Simulation summary

We ran PBE on WMoN2 (Imm2) (-2.4% uniaxial strain along [010]) and found that its volume is 10.2 A^3/atom. When a sheet of PbGeAs2 (on the lattice of PbSiAs2) is calculated with rSCAN (remark: doubtful), the electron affinity χ is 3.93 eV. We ran RPBE on B2NP (R3m, #160) ((0001)-plane biaxial strain: +1.5%) and found that its volume is 9.2 A^3/atom. We ran PET-OMAD-S (machine-learned potential) on WGeO4 (I-4m2, #119) (remark: without LO-TO splitting) and found that its ω_max(Γ) is 598 1/cm. When TaNbCo6 (P4/mmm, #123) (biaxially strained by +1.6% in the (001) plane, cell otherwise fixed) is calculated with PBEsol, the mean nearest-neighbour distance is 2.560 angstrom, the distance from niobium to the closest atom in its first coordination shell is 2.559 angstrom and the maximum distance from Nb to its first-shell neighbors is 2.582 angstrom. We ran r²SCAN on MgSn3Cd2O6 (P4mm, #99) (under an applied pressure of 1.5 GPa) and found that its hole effective mass (harmonic mean over directions) is 0.759 m0. We ran vdW-DF-cx on K3NbO8 (I-42m, #121) and found that its volume is 15.1 A^3/atom. We ran r²SCAN on cubic perovskite KMgF3 and found that its volume is 12.6 A^3/atom. As measured, it has a volume of 12.67 Å³/atom (diffraction). When CsLaCrO4 (P4/nmm, #129) is calculated with PBE+U, the E_form is -2.64 eV atom⁻¹. When Pb2SnTiO6 (P4/mmm) is calculated with LDA, the average electron effective mass is 0.68 m0. We ran SCAN on α-GeTe (R3m) and found that its calculated smallest direct gap is 0.486 eV. We ran LDA on ZrSi (Cmmm, #65) (at the lattice parameters of TiSi) (remark: without LO-TO splitting) and found that its ω_max(Γ) is 451 1/cm. We ran PBEsol on Al (I4/mmm) and found that its density ρ is 2.454 g/cc, its mean nearest-neighbour distance is 2.662 angstrom, its a is 2.804 angstrom, its unit cell dimension c is 9.292 angstrom and its average distance from the Al site to its 7 nearest neighbors is 2.784 angstrom. In the lab, Al (phase not stated) shows a density of 2720 kg/m³ (150 K). When rock-salt HfC is calculated with MACE-MPA-0 (machine-learned potential), the E_form is -1.03 eV atom⁻¹. When it is measured, the formation enthalpy is -225.9 kJ/mol (cubic, 298 K). When BaLaAu10 (Pmmm, #47) is calculated with PBEsol, the E_form is -0.32 eV atom⁻¹. We ran PBE+D3(BJ) on As2InB3N6 (P3m1, #156) (under an applied pressure of 8 GPa) and found that its mean density of states in a window of roughly ±0.4 eV centred on EF is 0.248 states/eV per atom. We ran PBEsol on Sr2HfTiO6 (I4/m) (+3.6% biaxial strain in the (001) plane, other dimensions held) (remark: doubtful) and found that its hole effective mass (harmonic mean over directions) is 1.642 m0 and its E_strain is 34.87 meV/atom. We ran PBE on Co3Fe (P4/mmm) (remark: not the ground state) and found that its volume is 10.9 A^3/atom. We ran SevenNet-0 (machine-learned potential) on WS3 (P6/mmm, #191) (under an applied pressure of 4 GPa) and found that its volume is 25.6 A^3/atom. When Ga5Te3S2 (I4/mmm, #139) is calculated with PET-OMAD-S (machine-learned potential), the wavenumber of the lowest-lying optical phonon at the Brillouin zone centre (negative if imaginary) is -73.28 1/cm. When B33 CuZr is calculated with LDA, the volume is 16.4 A^3/atom. When Mo2SeTe3 (Imm2, #44) ((010)-plane biaxial strain: -1%) is calculated with rev-vdW-DF2, the a is 3.450 angstrom, the b lattice parameter is 28.13 angstrom, the unit cell dimension c is 5.965 angstrom, the density ρ is 7.501 g/cc, the mean nearest-neighbour distance is 2.667 angstrom and the distance from tellurium to the closest atom in its first coordination shell is 2.719 angstrom. When MnCoPt2 (Pmmm, #47) (uniaxially strained by -2.4% along [100]) is calculated with PET-OMat-S (machine-learned potential), the volume is 12.9 A^3/atom. When ScYO3 (R3c) is calculated with MACE-MPA-0 (machine-learned potential), the volume is 13.2 A^3/atom.